First-principles data

K4CuCrS4 (space group I222), (001) biaxial strain, ε_∥ = +2%, ε_⊥ = 0 by GGA-PBEsol -> average DOS within approximately ±0.2 eV of the Fermi level 0.500 states/eV per atom, degree of spin polarisation around E_F 100 %, maximum site-projected spin moment 2.608 μB, energy relative to the unstrained structure 3.154 meV/atom, mean in-plane normal stress in the tension-positive convention 1.125 GPa
PdPtOTe (space group Pmm2) by GGA-PBEsol (remark: doubtful) -> average DOS within approximately ±0.2 eV of the Fermi level 0.177 states/eV per atom
CoNiSi2Sb2 (space group R3m), at the lattice parameters of CoNiSi2As2 by GGA-PBE -> average DOS within approximately ±0.2 eV of the Fermi level 0.415 states/eV per atom
Ti3Ir3Ge2Si (space group P3), at the lattice parameters of Ti3Co3Ge2Si by GGA-PBEsol -> average DOS within approximately ±0.2 eV of the Fermi level 0.582 states/eV per atom
PbMnPAs (space group P3m1) by revTPSS -> average DOS within approximately ±0.2 eV of the Fermi level 0.724 states/eV per atom, average v_F 3.772 10⁵ m/s
α-Sn (space group Fd-3m) by revPBE -> average DOS within approximately ±0.2 eV of the Fermi level 0.081 states/eV per atom, Hill-averaged shear modulus G_H 20.33 GPa, Young's modulus (Voigt–Reuss–Hill average) 50.81 GPa, c11 53.12 GPa, c12 24.16 GPa, c44 25.52 GPa [experiment: C11 = 69 GPa (inelastic neutron scattering), C12 = 29 GPa (diamond), C44 = 36 GPa (gray tin (α), single crystal); Sn (I41/amd): shear modulus = 19 GPa (single crystal); Sn (body-centred tetragonal, I41/amd): Young's modulus = 55 GPa]
Ni6MgAlC2 (space group P4/mmm), under 10 GPa pressure by GGA-PBE -> average DOS within approximately ±0.2 eV of the Fermi level 0.525 states/eV per atom
RhCo (space group P-6m2), -1.2% biaxial strain in the (10-10) plane by GGA-PBEsol -> average DOS within approximately ±0.2 eV of the Fermi level 1.264 states/eV per atom, average v_F 3.272 10⁵ m/s, degree of spin polarisation around E_F 3.20 %, maximum site-projected spin moment 1.841 μB, energy relative to the unstrained structure 5.494 meV/atom, mean in-plane normal stress in the tension-positive convention -5.674 GPa
TiNbCo4Al2 (space group Pmm2), under uniaxial strain of -1% in the [001] direction by RPBE -> average DOS within approximately ±0.2 eV of the Fermi level 0.914 states/eV per atom
RuFe2Pd (space group P4/mmm), -0.75% isotropic strain within the (100) plane by GGA-PBEsol (remark: not the ground state) -> average DOS within approximately ±0.2 eV of the Fermi level 1.598 states/eV per atom, degree of spin polarisation around E_F -25.95 %, maximum site-projected spin moment 2.774 μB, energy relative to the unstrained structure 0.311 meV/atom, mean in-plane normal stress in the tension-positive convention -0.473 GPa
SnCuO2, sheet by LDA (VWN) (remark: doubtful) -> average DOS within approximately ±0.2 eV of the Fermi level 0.261 states/eV per atom
TiVN2 (space group Pmm2), +1% isotropic strain within the (010) plane by LDA (VWN) -> average DOS within approximately ±0.2 eV of the Fermi level 0.808 states/eV per atom, average v_F 2.077 10⁵ m/s